Calculated properties

Ru2CuAl3 (Amm2) / HSE06 / calculated bandgap energy: 0.00 eV
Mn2FeZn (F-43m) / LDA / density of electronic states g(E) within roughly 0.2 eV on either side of the Fermi level: 1.500 states/eV per atom / Fermi velocity averaged over the Fermi surface: 1.124 10⁵ m/s / DOS spin polarization near EF: 47.30 % / largest local spin magnetic moment μ_spin: 2.764 μ_B
TaZn6Al (P4/mmm) / PBEsol / compression modulus: 112 GPa
AlVO4 (Cmcm) / HSE06 / calculated bandgap energy: 4.70 eV
NbVRh4Sn2 (Cmmm) / PET-OMat-S (machine-learned potential) (remark: not the ground state) / mean atomic volume: 16.0 A^3/atom
ordered Ba0.5Sr0.5Ga2O4 (P-31m) / r²SCAN+D4 / average ε∞: 3.267 / long-wavelength index of refraction (isotropic average): 1.808 / optical anisotropy Δn (ne − no): -0.059
ordered Cd0.5Zn0.5O (P6_3/mmc) / HSE06 / mean atomic volume: 15.4 A^3/atom
Au5Ag (P4/mmm) / SOGGA / mean atomic volume: 16.6 A^3/atom
cristobalite-type PNO (I2_12_12_1), +1.6% uniaxial strain along [100], other dimensions held / PBEsol / E(ε) − E(0): 1.204 meV atom⁻¹ / applied uniaxial stress (σ > 0 for tension): 1.912 GPa
PtAg3 (Pm-3m), +3% uniaxial strain along [111], other dimensions held / HSEsol (remark: doubtful: differences from other cells or methods may come from unequal k-meshes, smearings or other settings) / lowest Γ-point phonon frequency excluding acoustic modes (imaginary reported as negative): 106.6 cm⁻¹
Rb3AgTe (P6_3/m) / r2SCAN (remark: without LO-TO splitting) / maximum zone-center phonon frequency (no LO-TO splitting): 168 cm⁻¹
half-Heusler VFeSb, +1.5% uniaxial strain along [001] / PBEsol / E(ε) − E(0): 2.623 meV atom⁻¹ / applied uniaxial stress (σ > 0 for tension): 3.600 GPa
NaLuO2 (P6_3/mmc), +2% uniaxial strain along [1-100], other dimensions held / r2SCAN / low-frequency dielectric constant: 14.7
YScAg4 (C2/m) / HSE06 / density of electronic states g(E) within roughly 0.2 eV on either side of the Fermi level: 0.331 states/eV per atom
ordered Mg0.25Cd0.75Se0.25Te0.75 (Pmm2) / MS-PBEl / mean atomic volume: 33.4 A^3/atom
CsAuF6 (R-3), -2% biaxial strain in the (10-10) plane / SevenNet-l3i5 (machine-learned potential) / E(ε) − E(0): 1.226 meV atom⁻¹ / average in-plane normal stress (+ tensile, − compressive): -0.512 GPa
CsKAuP (Ama2) / PBEsol (remark: without LO-TO splitting) / maximum zone-center phonon frequency (no LO-TO splitting): 309 cm⁻¹
NdNiSi3 (I4mm) / HSE06 / density of electronic states g(E) within roughly 0.2 eV on either side of the Fermi level: 0.638 states/eV per atom / DOS spin polarization near EF: 65.42 % / largest local spin magnetic moment μ_spin: 3.336 μ_B
CaTlSeCl (R3m), on the lattice of CaTlSeBr / HSE06 / calculated bandgap energy: 3.18 eV
delta′-Ti2N (I41/amd), -3% biaxial strain in the (100) plane / HSE06 (remark: without LO-TO splitting) / maximum zone-center phonon frequency (no LO-TO splitting): 732 cm⁻¹
Hf4PdGa (I422) / r2SCAN / lattice parameter along the a axis: 6.671 Å / cell parameter along the c axis: 5.269 Å / crystallographic density Dx: 12.61 g/cm3 / avg. NN distance rNN: 2.775 Å
rock-salt NaF (Fm-3m) / AFQMC / mean atomic volume: 12.2 A^3/atom; vs lab value: volume = 12.44 Å³/atom (303 K, diffraction)
PbS2 (I4/mcm), +3.6% uniaxial strain along [100] / HSE06 / cell parameter along the c axis: 7.547 Å / crystallographic density Dx: 6.272 g/cm3 / avg. NN distance rNN: 2.399 Å / shortest center-to-vertex distance in the S coordination polyhedron: 2.074 Å / maximum first-shell S–neighbour separation r_max: 2.074 Å / average strain perpendicular to the loading direction: -1.283 %
Sr3As2P (P-62m) / HISS+SOC / calculated bandgap energy: 0.95 eV